Computed values

- monoclinic ordered GaAs0.6Sb0.4(010) slab (space group Cm, No. 8), film thickness 8.4 Å: PBE+D3(BJ) calculated bandgap energy 0.96 eV; vs observed: GaAs0.6Sb0.4 (alloy, F-43m): band gap = 0.95 eV (298 K, E0 transition; flash-evaporated films and bulk samples, optical measurement)
- monoclinic SnGeSi(110) slab (space group C2/m, No. 12), hydrogen-terminated film, 7.9 Å thick: DFT (PBEsol) calculated minimum direct band gap 2.037 eV
- MnNiCl4, In substituting for Mn in a sheet, 25% In: DFT (PBE) net spin magnetic moment per cell 22 Bohr magnetons, largest on-site spin moment 4.617 Bohr magnetons
- ZrHf3N4 (space group C2/m): DFT (PBE) atomic volume 11.7 Å^3/atom
- orthorhombic ordered In0.5Ga0.5Te (space group I222, No. 23): r2SCAN meta-GGA (remark: doubtful: it includes the strain energy of another functional's geometry) ΔHf -0.30 eV atom⁻¹
- CsCl-type cesium hydride(110) slab, film thickness 8.2 Å: DFT (PBE) valence band maximum below the vacuum level 2.82 eV
- vanadium monoselenide (VSe), thin (11-20)-oriented layer, thickness of about 7 Å, with substitution of the outermost Se by P: DFT (PBEsol) average nearest-neighbor distance 2.364 angstrom, thickness d from the bottommost to the topmost atom 6.599 angstrom, nearest-neighbour separation between a substitutional atom and the host film 2.328 angstrom
- monoclinic Al4P2AsSb(010) slab (space group Cm, No. 8), film thickness 8.1 Å: HSE06 hybrid DFT calculated minimum direct band gap 2.003 eV
- PdTe2 (space group Pa-3): DFT (PBE) atomic volume 25.0 Å^3/atom; vs observed: PdTe2 (P-3m1): volume = 23.90 Å³/atom (113 K, diffraction)
- orthorhombic IrNi2Cu(110) slab (space group Pmmm, No. 47), film thickness 6.3 Å: PW91 DOS near EF (about ±0.2 eV) 1.733 states/eV per atom
- w-BN (space group P63mc), (10-10) surface, 4.4 Å film: optB88-vdW electron affinity χ 1.48 eV; vs observed: BN (cubic, F-43m): electron affinity = -0.3 eV
- rhombohedral CaAg4Bi2(10-10) slab (space group R-3m, No. 166), film thickness 7.0 Å: DFT (PBE) average nearest-neighbor distance 2.865 angstrom, extent of the slab's atomic coordinates along the surface normal 7.655 angstrom, smallest interatomic separation 2.728 angstrom
- rutile MgF2 (space group P42/mnm), (001) surface, 7.7 Å film: DFT (PBE) valence band maximum below the vacuum level 7.79 eV
- rhombohedral ordered In0.5Ga0.5N (space group R-3m, No. 166): r²SCAN0 calculated minimum direct band gap 2.923 eV; vs observed: In0.5Ga0.5N (alloy, wurtzite, P63mc): band gap = 1.75 eV (film, 295 K, optical absorption)
- monoclinic silicon (Si) (space group C2/m, No. 12), (001) face, hydrogen-terminated film, 11.0 Å thick: DFT (PBEsol) valence band maximum below the vacuum level 4.95 eV
- TiMoN (space group P31m): DFT-LDA DOS near EF (about ±0.4 eV) 0.508 states/eV per atom
- tetragonal dinickel boride (Ni2B) (space group I4/mcm, No. 140): DFT (PBEsol) ΔHf -0.35 eV atom⁻¹; vs observed: formation enthalpy = -63.8 kJ/mol (tetragonal, 298 K)
- trigonal ordered Cd0.5Zn0.5O(11-20) slab (space group P3m1, No. 156), film thickness 8.4 Å: HSE03 calculated bandgap energy 1.93 eV
- monoclinic aluminum tantalate (AlTaO4) (space group C2/c, No. 15), (010) face, film thickness 5.0 Å: RPBE calculated bandgap energy 3.23 eV
- monoclinic YLuO3 (space group C2/m, No. 12): vdW-DF-C09 hole conductivity effective mass (directional harmonic mean) 0.890 m_0
- body-centered cubic lithium metal, V(Li)^{0}, 54-atom cell, chemical potentials of the pure elements: DFT (PBE) (remark: doubtful: it includes the strain energy of another functional's geometry) formation energy 0.61 eV; vs observed: Li (Im-3m): vacancy formation energy = 0.48 eV (high end of differing experimental values)
- rhombohedral Ga3BP4 (space group R3m, No. 160), Si(P) (site 1 of 4), 6.25% Si substitution: LAK calculated largest energy gap near the Fermi level 1.332 eV, calculated HOMO-LUMO energy gap ΔEHL 0.000 eV
- delafossite cuprous aluminate (space group R-3m, No. 166): DFT (PBEsol) lattice parameter a 2.850 angstrom, lattice constant c 16.90 angstrom, mass density 5.135 g/cm^3, average nearest-neighbor distance 1.865 angstrom, mean nearest-neighbour (NN) distance of aluminum for a coordination number of 6 1.908 angstrom; vs observed: a = 2.857, c = 16.939 Å (delafossite), density = 5.104 g/cm³ (rhombohedral, X-ray)
- PtTe2 (space group P-3m1): DFT (PBE) (remark: doubtful) avg. Fermi velocity vF 5.348 10⁵ m/s